KCrO3F in P1, No. 1 was studied in r2SCAN, where its magnetic moment equals 0.00 μB per atom. The (010) surface of Y3HgTe2 in Immm was studied in r2SCAN+rVV10, where its work function equals 3.56 eV. VMo2O6 in P42/mnm was studied in r2SCAN, where its density equals 5.89 g/cm³, its energy above competing phases equals 29 meV/atom and its cohesive energy equals 5.91 eV/atom. Within r2SCAN, ordered inverse spinel Zn2TiO4 is found to have a volume of 10.8 Å³ per atom. Measurements on it find a volume of 10.81 Å³/atom (diffraction). LaIn5 in Immm was studied in r2SCAN, where its volume equals 26.7 Å³ per atom. Within r2SCAN, BiZr2O2 in I4/mmm, No. 139 is found to have a bulk modulus of 142 GPa. Ge2Te3 in C2/m, No. 12 was studied in r2SCAN+rVV10, where its bulk modulus equals 12 GPa. BiInS in C2/m, No. 12 was studied in r2SCAN+rVV10, where its lattice thermal conductivity along a at 300 K by the Boltzmann equation in r2SCAN equals 1.33 W/(m K), its lattice thermal conductivity along b at 300 K by the Boltzmann equation in r2SCAN equals 6.21 W/(m K), its lattice thermal conductivity along c at 300 K by the Boltzmann equation in r2SCAN equals 1.96 W/(m K), its free path beyond which half of the heat is carried at 300 K by the Boltzmann equation in r2SCAN equals 36.7 nm, its mean lattice thermal conductivity with one isotope of each element at 300 K by the Boltzmann equation in r2SCAN equals 3.07 W/(m K) and its share of the heat-carrying phonons' scattering that is by four-phonon collisions at 300 K by the Boltzmann equation in r2SCAN equals 10.7 %. Within an optimally tuned hybrid with spin-orbit coupling, CaCu2S2 in P-3m1, No. 164 is found to have a calculated band gap of 2.65 eV. BaSr2OsO6(O2) in P2/m, No. 10 was studied in HSE06, where its calculated band gap equals 1.16 eV. pyrochlore Y2Mn2O7 was studied in r2SCAN, where its volume equals 11.0 Å³ per atom. In the lab, it shows a volume of 11.03 Å³/atom (diffraction). Within r2SCAN, BaTaO3 in Pm-3m, No. 221 is found to have a bulk modulus of 196 GPa. Within PBEsol, InGaBi2 in P-4m2, No. 115 is found to have a formation energy of 0.03 eV per atom. Within r2SCAN, the HfTi3N (010) surface in Pmn2_1, No. 31 is found to have a work function of 3.42 eV. Within r2SCAN+rVV10, Ca3BN3 in P4/mmm is found to have a volume of 14.4 Å³ per atom. Experiment gives it a volume of 14.78 Å³/atom (diffraction). Na2SO3 in P-3, No. 147 was studied in perturbation theory (r2SCAN), where its electronic permittivity, as AMSET was given it equals 2.4. MgZn4S5 in I-4, No. 82 was studied in QSGW with the vertex, where its band gap by QSGW with the vertex equals 4.28 eV and its least direct gap by QSGW with the vertex equals 4.28 eV. Sr2Al2O5 in Pbca, No. 61 (gap: HSE06, wavelength: 589, thickness: 500) was studied in r2SCAN with independent particles and HSE06's gap, where absorption reaches 1 per μm (remark: 0.39 eV above the gap), where its photon energy at which absorption reaches 1 per μm equals 6.31 eV. Li3Ni2Al3 in P-62m, No. 189 was studied in r2SCAN, where its density equals 3.32 g/cm³, its energy above competing phases equals 41 meV/atom and its states at Fermi level equals 0.35 per eV per atom. Within PBEsol, Ti3Ta2B6 in Cmmm, No. 65 is found to have a resistivity at 300 K of a square wire 8 nm wide, with spin-orbit coupling of 16.6 μΩ cm. the Na3AlAs2 (010) surface in Ibam, No. 72 was studied in r2SCAN+rVV10, where its ionization energy equals 2.90 eV. Nd3GaTe2 in C2/m, No. 12 (temperature: 300) was studied in r2SCAN, where its share of the heat-carrying phonons' scattering that is by four-phonon collisions at 300 K by the Boltzmann equation in r2SCAN equals 9.9 % and its free path beyond which half of the heat is carried at 300 K by the Boltzmann equation in r2SCAN equals 40.0 nm. UH8C6O6 in P-1, No. 2 was studied in time-dependent r2SCAN, where its main peak of electron energy loss by TDDFT equals 22.4 eV. LiZn2GaSe4 in I-42m, No. 121 was studied in ensemble Monte Carlo (on r2SCAN's valleys corrected by HSE06), where its mean velocity of electrons over their first 50 nm at 100 kV/cm equals 2.49 10⁷ cm/s and its drift velocity of electrons at 100 kV/cm equals 0.95 10⁷ cm/s. Be4Te3Se in I-42m, No. 121 was studied in HSE06, where its volume equals 20.9 Å³ per atom. Within r2SCAN+U, Mg30CdCoO32 in P4/mmm, No. 123 is found to have a bulk modulus of 167 GPa. Within r2SCAN, Hf2Mn3Ge in P63/mmc is found to have a bulk modulus of 98 GPa. BaCoTeO6 in P312 was studied in r2SCAN+U, where its bulk modulus equals 104 GPa. Within r2SCAN, β-CdP2 is found to have a share of the positive part of the expansion at 300 K that modes with a negative Grüneisen parameter cancel, by r2SCAN of 6 %, a mean linear thermal expansion at 300 K in the full quasi-harmonic approximation by r2SCAN of 6.9 10⁻⁶/K, a highest thermal expansion in any direction at 300 K by r2SCAN of 7.3 10⁻⁶/K, a lowest thermal expansion in any direction at 300 K by r2SCAN of 5.8 10⁻⁶/K and a thermal expansion along the least expanding axis at 300 K by r2SCAN of 5.8 10⁻⁶/K. Within r2SCAN, Sr2IrGa in R3m, No. 160 is found to have a density of 5.50 g/cm³, an energy above competing phases of -38 meV/atom, a cohesive energy of 3.90 eV/atom and a states at Fermi level of 0.60 per eV per atom. ZnZrNb2O8 in C2/c was studied in r2SCAN, where its volume equals 11.2 Å³ per atom. Within r2SCAN, Tb2PdO4 in P21/c (remark: 4f moments left out) is found to have a magnetic moment of 0.00 μB per atom.